When Cd₅HgS₅Te (#156) (pressure: 2 GPa) is calculated with HSE06, the calculated bandgap energy is 0.43 eV.
When Ru₃CoNiAl₅ (#99) (pressure: 8 GPa) is calculated with HSE06, the calculated bandgap energy is 0.00 eV.
We ran SCAN on FeCo2Pb (Fm-3m) (on the lattice of FeCo2Ga) and found that its calculated bandgap energy is 0.00 eV.
When double perovskite MgLa₂GeO₆ (ε_biax = -2% in the (0001) plane) is calculated with TASK, the calculated bandgap energy is 5.70 eV.
When Nb₃Co₃Pt₂ (#25) (at the lattice parameters of Mo₃Co₃Pt₂) is calculated with r²SCAN, the calculated bandgap energy is 0.00 eV.
We ran SCAN+rVV10 on FeNiAl₂ (#123) and found that its calculated bandgap energy is 0.00 eV.
When VRh3 (Pm-3m) (+0.8% biaxial strain in the (111) plane) is calculated with M06-SX, the calculated bandgap energy is 0.00 eV.
We ran HSE06 on RhPS (Pmn21) and found that its calculated bandgap energy is 1.23 eV.
We ran GGA-PBEsol on BeTl₂TiTe₄ (#42) (remark: doubtful: the gap is so narrow that the bands may be crossed or inverted) and found that its calculated bandgap energy is 0.03 eV.
When NbSnS₄ (#10) (at the lattice parameters of NbPtS₄) is calculated with HSE06+D3(BJ), the calculated bandgap energy is 0.00 eV.
When Cu₂MnTiS₄ (#42) (at the lattice parameters of Cu₂MnZrS₄) is calculated with HSE06, the calculated bandgap energy is 1.98 eV.
When MgTiF₆ (magnesium fluorotitanate) (#163) (uniaxial strain ∥ [0001]: -1.5%) is calculated with HSE06, the calculated bandgap energy is 7.04 eV.
When Mo₃Ru₂Cu₃ (#155) is calculated with HISS, the calculated bandgap energy is 0.00 eV.
When NiPbBr₆ (#148) is calculated with LDA+U, the calculated bandgap energy is 0.00 eV.
When Ru3Pt2NiAl2 (P4/mmm) (+5.4% shear strain between [001] and [110]) is calculated with LAK, the calculated bandgap energy is 0.00 eV.
We ran HSE06 on ordered Hf₀.₅Zr₀.₅CuGa (#187) and found that its calculated bandgap energy is 0.00 eV.
When Mg₂ZnAs₂ (#72) (uniaxial strain ∥ [001]: +3%) is calculated with LDA, the calculated bandgap energy is 0.00 eV.
We ran GGA-PBEsol on ordered GaAs₀.₄Sb₀.₆ (#160) ((0001)-plane biaxial strain: +1.5%, cell clamped out of plane) and found that its calculated bandgap energy is 0.00 eV.
We ran HSE06 on CrV2S4 (P-1) (remark: doubtful) and found that its calculated bandgap energy is 0.22 eV.
When CuIn₂PSe₂ (#119) is calculated with r²SCAN (remark: doubtful: the gap is so narrow that the bands may be crossed or inverted), the calculated bandgap energy is 0.10 eV.
When Ti₂SnPtS₈ (#10) (ε_biax = -0.5% in the (001) plane) is calculated with rev-vdW-DF2, the calculated bandgap energy is 0.00 eV.
When PdNi₂InSb (#156) is calculated with LDA, the calculated bandgap energy is 0.00 eV.
We ran r2SCAN0 on C18H10Cl2O2S2 (P-1) and found that its calculated bandgap energy is 2.84 eV. Experimentally, it has an optical gap of 2.08 eV (295 K, optical spectroscopy).
When CsKCd2As2 (P3m1) is calculated with HSE06, the calculated bandgap energy is 0.27 eV.
We ran GGA-PBEsol on Rh₂AgGe (#221) and found that its calculated bandgap energy is 0.00 eV.
When CaMgSn₂P₄ (#82) is calculated with DD-RSH-CAM, the calculated bandgap energy is 1.94 eV.
We ran LDA on orthorhombic dicalcium stannide (remark: doubtful: it relaxed to a cell whose proportions differ from the given one's by over 8%) and found that its calculated bandgap energy is 0.00 eV. Experimentally, it has a band gap of 0.9 eV (298 K, from conductivity slope or optical absorption edge, not stated which).
When Ca₃In₃Sn₂VO₁₄ (#150) is calculated with DD-r2SCANH, the calculated bandgap energy is 3.71 eV.
We ran HSE06 on Cr₃AlN₂ (#194) (at the lattice parameters of Ti₃AlN₂) and found that its calculated bandgap energy is 0.00 eV.
We ran HSE06+D3(BJ) on TaSe₂ (tantalum(IV) selenide) (#166) (uniaxial strain ∥ [11̄00]: +0.8%) and found that its calculated bandgap energy is 0.00 eV. Measurements on unstrained TaSe2 (P63/mmc) find a band gap of 0 eV (a metal, no gap).
We ran GGA-PBEsol on Au₂AlBO₄ (#82) and found that its calculated bandgap energy is 0.00 eV.
We ran HSE06 on LaYPt₄Ni₆ (#71) (spin-unpolarized) and found that its calculated bandgap energy is 0.00 eV.